Calculated properties

At the HSE06@PBE level, the (010) facet of alumotantite (AlTaO₄) (d_slab = 16.9 Å) shows a theoretical smallest direct gap of 5.245 eV.
According to GGA-PBEsol, the gamma-LiAlO₂(001) surface (d_slab = 6.3 Å) has a theoretical smallest direct gap of 3.857 eV.
Measurements on InSe (P-6m2) find an optical gap of 1.9 eV (film, 2 layers, 300 K, photoluminescence). According to PBE+D3(BJ), a sheet of epsilon-InSe (P-6m2) (3 layers) has a theoretical smallest direct gap of 0.841 eV.
Experiment gives Sb2SeTe2 (R-3m) a band gap of 0.34 eV (296 K, optical transmission). According to HSE06@PBE, rhombohedral Sb₂SeTe₂ (R3m) has a theoretical smallest direct gap of 0.239 eV.
According to r2SCAN+D3(BJ), hexagonal InGaSSe (P6₃mc) has a theoretical smallest direct gap of 1.330 eV.
Experiment gives BN (hexagonal (layered), P63/mmc) a smallest direct gap of 6.42 eV (film, 300 K, photocurrent excitation spectroscopy). At the HSE06@PBE level, an atomically thin sheet of orthorhombic BN (Fmm2) (3-layer) shows a theoretical smallest direct gap of 5.530 eV.
Measurements on CuCl (F-43m) find a band gap of 3.39 eV (2 K). At the GGA-PBEsol level, wurtzite CuCl shows a theoretical smallest direct gap of 0.455 eV.
At the PW91 level, the antifluorite K₂S(111) surface (d_slab = 8.6 Å) shows a theoretical smallest direct gap of 2.067 eV.
When bulk AgCuS (room-temperature orthorhombic (beta), Cmc21) is measured, the band gap is 1.25 eV (powder, 300 K, diffuse reflectance). At the DFT-LDA level, the orthorhombic AgCuS(100) surface (Cmcm) (d_slab = 7.8 Å) shows a theoretical smallest direct gap of 1.549 eV.
At the GGA-PBE level, the orthorhombic Si₂CN₄(100) surface (Aea2) (d_slab = 11.1 Å) shows a theoretical smallest direct gap of 3.768 eV.
Measurements on bulk Ga0.5In0.5P (alloy, F-43m) find a band gap of 1.9 eV (298 K, direct, random alloy (disordered Ga/In)). According to HSE06@PBE, the trigonal InGaP₂(112̄0) surface (P3m1) (d_slab = 4.0 Å) has a theoretical smallest direct gap of 2.686 eV.
Measurements on bulk PbS0.5Se0.5 (alloy, Fm-3m) find a band gap of 0.33 eV (300 K). According to r2SCAN meta-GGA, the (100) surface of Pb2SSe (P4/nmm) (8.6 Å film) has a theoretical smallest direct gap of 1.483 eV.